Calculated properties

r2SCAN run on aluminum monotelluride (AlTe) (space group No. 225) finished: volume = 24.9 Å³ per atom
PBEsol run on BaRuO3 (space group P21/m) finished: volume = 13.6 Å³ per atom; vs expt.: BaRuO3 (R-3m): volume = 13.78 Å³/atom (diffraction)
HSE06 run on CaAu4Bi4 (space group No. 87) finished: volume = 27.0 Å³ per atom
PBEsol run on KYNb2O6 (space group No. 121) finished: volume = 12.4 Å³ per atom